PET-OMat-S+D3(BJ) (machine-learned potential) predicts that Mg5S3SeTe [Imm2] has a Hill shear modulus of 15.20 GPa, a VRH Young's modulus of 41.54 GPa, a Poisson's ratio from the Hill-averaged bulk and shear moduli of 0.366, a longitudinal wave velocity of the polycrystalline aggregate of 5.036 km/s, a shear sound speed (polycrystalline) of 2.315 km/s and a Debye temperature ΘD from the average sound velocity of 266.2 K.
MACE-MPA-0 (machine-learned potential) predicts that In2Al2O3S3 [R3] has a Hill shear modulus of 19.16 GPa, a VRH Young's modulus of 53.55 GPa, an elastic stiffness c11 of 158.9 GPa, an elastic stiffness c12 of 127.7 GPa, an elastic stiffness c13 of 36.06 GPa and an elastic stiffness c33 of 113.5 GPa.
PET-OMat-S+D3(BJ) (machine-learned potential) gives AlGaCu2Te4 [I-4, no. 82] a Hill shear modulus of 23.47 GPa, a VRH Young's modulus of 61.82 GPa, an elastic stiffness c11 of 75.39 GPa, an elastic stiffness c12 of 47.09 GPa, an elastic stiffness c13 of 46.88 GPa and an elastic stiffness c33 of 74.87 GPa.
PET-OMat-S (machine-learned potential) predicts that AgCoMn2Sb2 [R3m, no. 160] has a Hill shear modulus of 31.06 GPa, a VRH Young's modulus of 83.34 GPa, an elastic stiffness c11 of 127.2 GPa, an elastic stiffness c12 of 72.50 GPa, an elastic stiffness c13 of 63.70 GPa and an elastic stiffness c33 of 134.5 GPa.
MACE-MPA-0 (machine-learned potential) predicts that InTi3N4 [Pm-3m, no. 221] (in the unit cell of Hf3InN4) has a Hill shear modulus of 74.49 GPa, a VRH Young's modulus of 187.2 GPa, an elastic stiffness c11 of 187.3 GPa, an elastic stiffness c12 of 98.77 GPa, an elastic stiffness c44 of 105.5 GPa and a Poisson's ratio from the Hill-averaged bulk and shear moduli of 0.257.
DFT (PBE) gives BaI2 [Fm-3m, no. 225] a Hill shear modulus of 6.70 GPa, a VRH Young's modulus of 17.99 GPa, an elastic stiffness c11 of 36.49 GPa, an elastic stiffness c12 of 10.46 GPa and an elastic stiffness c44 of 4.15 GPa.
DFT (r2SCAN) predicts that Al3P2As [Imm2] has a Hill shear modulus of 49.38 GPa, a VRH Young's modulus of 124.2 GPa, a Poisson's ratio from the Hill-averaged bulk and shear moduli of 0.258, a Vickers hardness predicted by an empirical model of 7.457 GPa and a longitudinal wave velocity of the polycrystalline aggregate of 7.311 km/s.
PET-OMat-S (machine-learned potential) gives Hf4Tl3 [P6/mmm] a Hill shear modulus of 58.52 GPa, a VRH Young's modulus of 146.8 GPa, an elastic stiffness c11 of 173.3 GPa, an elastic stiffness c12 of 69.91 GPa, an elastic stiffness c13 of 50.13 GPa and an elastic stiffness c33 of 208.2 GPa.
GFN1-xTB (tight binding) predicts that PbSi7 [Pm, no. 6] has a Hill shear modulus of 31.55 GPa, a VRH Young's modulus of 81.54 GPa, a Poisson's ratio from the Hill-averaged bulk and shear moduli of 0.292, a longitudinal wave velocity of the polycrystalline aggregate of 5.553 km/s, a shear sound speed (polycrystalline) of 3.010 km/s and a Debye temperature ΘD from the average sound velocity of 346.4 K.
PET-MAD-S 1.6 (machine-learned potential) predicts that IrScSb [P-62m, no. 189] has a Hill shear modulus of 40.09 GPa, a VRH Young's modulus of 109.4 GPa, an elastic stiffness c11 of 198.6 GPa, an elastic stiffness c12 of 114.2 GPa, an elastic stiffness c13 of 98.87 GPa and an elastic stiffness c33 of 196.5 GPa.
PET-OMat-S (machine-learned potential) gives CsCl-type AlNi a Hill shear modulus of 73.48 GPa, a VRH Young's modulus of 190.8 GPa, an elastic stiffness c11 of 204.5 GPa, an elastic stiffness c12 of 134.2 GPa, an elastic stiffness c44 of 119.8 GPa and a Poisson's ratio from the Hill-averaged bulk and shear moduli of 0.298. As measured, AlNi (Pm-3m) has a shear modulus of 71.5 GPa (B2, 298 K), a Young's modulus of 206 GPa (B2), a C11 of 199 GPa, a C12 of 143.2 GPa (B2), a C44 of 112.1 GPa (B2) and a Poisson's ratio of 0.31 (CsCl type (B2)).
WC predicts that In4PSb3 [P-4m2, no. 115] has a Hill shear modulus of 22.19 GPa, a VRH Young's modulus of 57.55 GPa, an elastic stiffness c11 of 81.60 GPa, an elastic stiffness c12 of 23.91 GPa, an elastic stiffness c13 of 36.97 GPa and an elastic stiffness c33 of 66.02 GPa.
MACE-MPA-0 (machine-learned potential) predicts that Pb3Si3N8 [P-6] has a Hill shear modulus of 34.08 GPa, a VRH Young's modulus of 87.06 GPa, an elastic stiffness c11 of 100.6 GPa, an elastic stiffness c12 of 49.21 GPa, an elastic stiffness c13 of 27.75 GPa and an elastic stiffness c33 of 185.7 GPa.
GFN1-xTB (tight binding) predicts that Nb [Im-3m] has a Hill shear modulus of 33.68 GPa, a VRH Young's modulus of 90.96 GPa, an elastic stiffness c11 of 142.1 GPa, an elastic stiffness c12 of 80.98 GPa, an elastic stiffness c44 of 35.95 GPa and a Poisson's ratio from the Hill-averaged bulk and shear moduli of 0.350. As measured, it has a shear modulus of 37.5 GPa (bcc, polycrystal, 298 K, commercial purity), a Young's modulus of 110 GPa (polycrystal, 293 K, cast niobium), a C11 of 247.4 GPa (bcc, single crystal, ultrasonic), a C12 of 135 GPa (bcc), a C44 of 28.73 GPa (bcc, single crystal, 300 K) and a Poisson's ratio of 0.38 (annealed).
MACE-MPA-0 (machine-learned potential) predicts that MgZnO2 [P-6m2] has a Hill shear modulus of 47.32 GPa, a VRH Young's modulus of 127.6 GPa, an elastic stiffness c11 of 188.2 GPa, an elastic stiffness c12 of 139.2 GPa, an elastic stiffness c13 of 100.3 GPa and an elastic stiffness c33 of 208.5 GPa.
GFN1-xTB (tight binding) predicts that Ti4V3N7 [C2/m] has a Hill shear modulus of 82.07 GPa, a VRH Young's modulus of 218.6 GPa, a Poisson's ratio from the Hill-averaged bulk and shear moduli of 0.332, a longitudinal wave velocity of the polycrystalline aggregate of 7.195 km/s, a shear sound speed (polycrystalline) of 3.611 km/s and a Debye temperature ΘD from the average sound velocity of 594.7 K.
GFN1-xTB (tight binding) predicts that CuPt-ordered Ga2PAs has a Hill shear modulus of 34.31 GPa, a VRH Young's modulus of 87.12 GPa, an elastic stiffness c11 of 115.0 GPa, an elastic stiffness c12 of 41.36 GPa, an elastic stiffness c13 of 33.32 GPa and an elastic stiffness c33 of 121.1 GPa.
PET-OMat-S (machine-learned potential) predicts that In3P2As [P3m1, no. 156] has a Hill shear modulus of 29.29 GPa, a VRH Young's modulus of 74.37 GPa, an elastic stiffness c11 of 98.79 GPa, an elastic stiffness c12 of 34.25 GPa, an elastic stiffness c13 of 27.76 GPa and an elastic stiffness c33 of 106.5 GPa.
DFT (PBE) gives Sn3N4 [I-43d, no. 220] a Hill shear modulus of 43.66 GPa, a VRH Young's modulus of 111.1 GPa, an elastic stiffness c11 of 107.6 GPa, an elastic stiffness c12 of 68.32 GPa and an elastic stiffness c44 of 73.95 GPa. Experimentally, Sn3N4 (γ, spinel, Fd-3m) has a shear modulus of 64 GPa (nanoindentation).
r2SCAN+rVV10 predicts that beta-HgS [F-43m] has a Hill shear modulus of 13.30 GPa, a VRH Young's modulus of 37.23 GPa, an elastic stiffness c11 of 70.51 GPa, an elastic stiffness c12 of 57.02 GPa, an elastic stiffness c44 of 20.90 GPa and a Poisson's ratio from the Hill-averaged bulk and shear moduli of 0.399. As measured, it has a C11 of 81.3 GPa (β, 300 K), a C12 of 62.2 GPa (cubic) and a C44 of 26.4 GPa (cubic).
PET-OMat-S (machine-learned potential) gives HgCd2Te3 [I-4m2, no. 119] a Hill shear modulus of 12.83 GPa, a VRH Young's modulus of 34.09 GPa, an elastic stiffness c11 of 54.44 GPa, an elastic stiffness c12 of 17.09 GPa, an elastic stiffness c13 of 28.39 GPa and an elastic stiffness c33 of 42.77 GPa.
PET-OMat-S (machine-learned potential) gives NbTaP2 [P4/mmm, no. 123] a Hill shear modulus of 73.08 GPa, a VRH Young's modulus of 192.6 GPa, an elastic stiffness c11 of 268.9 GPa, an elastic stiffness c12 of 184.9 GPa, an elastic stiffness c13 of 74.15 GPa and an elastic stiffness c33 of 382.8 GPa.
MACE-MPA-0 (machine-learned potential) predicts that Zn3CaO4 [Pm, no. 6] has a Hill shear modulus of 27.72 GPa and a VRH Young's modulus of 76.52 GPa.
PET-OMat-S+D3(BJ) (machine-learned potential) gives AlN [Fm-3m, no. 225] a Hill shear modulus of 213.2 GPa, a VRH Young's modulus of 490.7 GPa, an elastic stiffness c11 of 422.3 GPa, an elastic stiffness c12 of 140.3 GPa, an elastic stiffness c44 of 281.2 GPa and a Poisson's ratio from the Hill-averaged bulk and shear moduli of 0.151. Experimentally, AlN (P63mc) has a shear modulus of 131 GPa (ceramic, average over several tests, plate impact tests) and a Poisson's ratio of 0.237 (ceramic, sintered, 4-6 um grains, 1-2% voids). Experimentally, AlN (hexagonal, P63mc) has a Young's modulus of 350 GPa (ceramic).
SevenNet-l3i5 (machine-learned potential) predicts that Zr2Si2SO7 [Cm, no. 8] has a Hill shear modulus of 52.15 GPa, a VRH Young's modulus of 134.3 GPa, a Poisson's ratio from the Hill-averaged bulk and shear moduli of 0.287, a longitudinal wave velocity of the polycrystalline aggregate of 6.537 km/s, a shear sound speed (polycrystalline) of 3.571 km/s and a Debye temperature ΘD from the average sound velocity of 504.9 K.
WC gives diamond (C) a Hill shear modulus of 528.1 GPa, a VRH Young's modulus of 1139 GPa, an elastic stiffness c11 of 1074 GPa, an elastic stiffness c12 of 139.4 GPa and an elastic stiffness c44 of 573.1 GPa. As measured, it has a shear modulus of 520 GPa (diamond), a Young's modulus of 1000 GPa (diamond, type IIa), a C11 of 1079 GPa (single crystal, 300 K), a C12 of 124 GPa (cubic, single crystal) and a C44 of 577 GPa (cubic, single crystal).
SevenNet-l3i5 (machine-learned potential) predicts that VZnNa2O4 [P-6m2, no. 187] has a Hill shear modulus of 13.51 GPa, a VRH Young's modulus of 37.92 GPa, an elastic stiffness c11 of 109.5 GPa, an elastic stiffness c12 of 101.9 GPa, an elastic stiffness c13 of 44.03 GPa and an elastic stiffness c33 of 61.99 GPa.
WC predicts that diamond cubic Si [Fd-3m, no. 227] has a Hill shear modulus of 61.60 GPa, a VRH Young's modulus of 151.7 GPa, an elastic stiffness c11 of 156.9 GPa, an elastic stiffness c12 of 62.60 GPa and an elastic stiffness c44 of 73.67 GPa. Experimentally, Si (Fd-3m) has a shear modulus of 66.2 GPa, a Young's modulus of 165 GPa (single crystal, whisker), a C11 of 165.7 GPa (diamond cubic, single crystal, 300 K, picosecond acoustics phonon imaging), a C12 of 65 GPa (cubic, single crystal) and a C44 of 79.6 GPa (cubic, single crystal, 298 K).
PET-OMat-S (machine-learned potential) gives TiNb3C2N2 [R3m] a Hill shear modulus of 143.1 GPa, a VRH Young's modulus of 365.7 GPa, an elastic stiffness c11 of 471.5 GPa, an elastic stiffness c12 of 168.0 GPa, an elastic stiffness c13 of 183.8 GPa and an elastic stiffness c33 of 458.2 GPa.
SevenNet-0 (machine-learned potential) gives Co9NbTaTi [Amm2, no. 38] a Hill shear modulus of 58.79 GPa, a VRH Young's modulus of 160.8 GPa, a Poisson's ratio from the Hill-averaged bulk and shear moduli of 0.368, a longitudinal wave velocity of the polycrystalline aggregate of 5.338 km/s, a shear sound speed (polycrystalline) of 2.439 km/s and a Debye temperature ΘD from the average sound velocity of 358.2 K.
PET-MAD-S 1.6 (machine-learned potential) predicts that Zr4HfN5 [R-3m, no. 166] has a Hill shear modulus of 131.4 GPa, a VRH Young's modulus of 326.1 GPa, an elastic stiffness c11 of 375.5 GPa, an elastic stiffness c12 of 110.1 GPa, an elastic stiffness c13 of 144.7 GPa and an elastic stiffness c33 of 340.0 GPa.
MACE-MPA-0 (machine-learned potential) gives Fe [Fm-3m, no. 225] a Hill shear modulus of 75.69 GPa, a VRH Young's modulus of 162.8 GPa, an elastic stiffness c11 of 114.3 GPa, an elastic stiffness c12 of 38.63 GPa, an elastic stiffness c44 of 120.1 GPa and a Poisson's ratio from the Hill-averaged bulk and shear moduli of 0.075. Experimentally, Fe (Im-3m) has a Young's modulus of 207 GPa (ingot iron) and a Poisson's ratio of 0.293 (293 K, soft). Experimentally, Fe (bcc, Im-3m) has a shear modulus of 81.6 GPa.